According to r2SCAN+U, barium yttrium nickel oxide (BaY$_2$NiO$_5$) in Immm (remark: without scattering by spins) has a lattice thermal conductivity along a at 300 K by the Boltzmann equation in r2SCAN+U of 3.98 W/(m K), a lattice thermal conductivity along b at 300 K by the Boltzmann equation in r2SCAN+U of 3.38 W/(m K), a lattice thermal conductivity along c at 300 K by the Boltzmann equation in r2SCAN+U of 2.67 W/(m K), a lattice thermal conductivity in its best direction at 300 K by the Boltzmann equation in r2SCAN+U of 3.98 W/(m K) and a mean lattice thermal conductivity with one isotope of each element at 300 K by the Boltzmann equation in r2SCAN+U of 3.35 W/(m K).
At the r2SCAN+rVV10 level, a (20-1)-oriented surface of Fe-Al compound Fe$_3$Al$_8$ in C2/c shows a surface energy of 1.9 J/m².
At the r2SCAN+rVV10 level, Rb2HgSnSe4 in I-42m shows a bulk modulus of 24 GPa.
At the DFT (r2SCAN) level, NaAsTe2 in R-3m (carriers: holes, per-atom: 0.1) shows a superconducting temperature with 0.1 holes per atom in r2SCAN of 1.0 K, a superconducting temperature by anisotropic theory with 0.1 holes per atom in r2SCAN of 1.1 K, an electron-phonon coupling λ with 0.1 holes per atom in r2SCAN of 0.50 and a logarithmic mean energy of the phonons that couple with 0.1 holes per atom in r2SCAN of 7.9 meV.
According to DFT (r2SCAN), zirconium tin oxide (ZrSnO$_4$) in P2/c (temperature: 300) has a lattice thermal conductivity along c at 300 K by the Boltzmann equation in r2SCAN of 13.36 W/(m K) and a rise in the lattice thermal conductivity in r2SCAN at 300 K with one isotope of each element of 1.54 %.
At the r2SCANh level, defect chalcopyrite Ga$_2$HgS$_4$ in I-4 shows an electronic permittivity of 5.73, a lowest optical vibration at Γ of 55 cm⁻¹ and a highest vibration at Γ, with the longitudinal shift of 395 cm⁻¹.
According to DFT (r2SCAN), the Sr-Rh-Sn compound SrRhSn$_3$ in I4mm has a theoretical band gap of 0.0 eV.
At the AMSET without the carriers' screening of phonons (r2SCAN's bands fitted to HSE06's, with spin-orbit coupling) level, CdZn4Se4S in I-4 (temperature: 600, bands: hse06, carriers: electrons, doping: 19) shows a Seebeck coefficient with 10¹⁹ electrons per cm³ at 600 K by AMSET of -159 μV/K, a peak power factor with electrons at 600 K by AMSET of 4.0 μW/(cm K²), a peak power factor with electrons at 600 K by AMSET along the best axis of 4.1 μW/(cm K²), a ratio of the best axis's peak power factor with electrons at 600 K by AMSET to the worst axis's at that doping of 1.0 and a peak figure of merit with electrons at 600 K for an assumed lattice of 0.20.
At the DFT (r2SCAN) level, a (11-2)-oriented surface of thallium strontium bismuth oxide (TlSr$_2$BiO$_6$) in C2/m shows a surface energy of 0.9 J/m².
At the strained cells' levels (r2SCAN, without spin-orbit coupling) level, AlZnBS$_4$ in I-4 shows a holes' deformation potential of 1.1 eV.
At the DFT (r2SCAN) level, Pd9Mn2Y in P4/mmm, no. 123 shows a bulk modulus of 152 GPa.
According to r2SCAN+rVV10, CuGa3P2Se2 in P-4m2 has a bulk modulus of 81 GPa.
At the DFT (PBEsol) level, the (01-15) surface of YHf3N4 in R-3m shows a work function of 2.4 eV.
At the BSE on r2SCAN level, calcium palladium oxide (Ca$_4$PdO$_6$) in R-3c shows a linear dichroism of the O K edge of 0.18 Mb and a depth of the O K edge's first peak under the conduction band by the Bethe-Salpeter equation of 2.2 eV.
At the DFT (r2SCAN) level, the (100) surface of Zr3CdO in Pm-3m shows a surface energy of 1.4 J/m².
At the hybrid DFT (HSE06) level, NaSbS$_2$ in C2/m shows a theoretical band gap of 0.8 eV. As measured, NaSbS2 (monoclinic, C2/c) has a band gap of 1.73 eV (powder, 300 K, UV-Vis diffuse reflectance).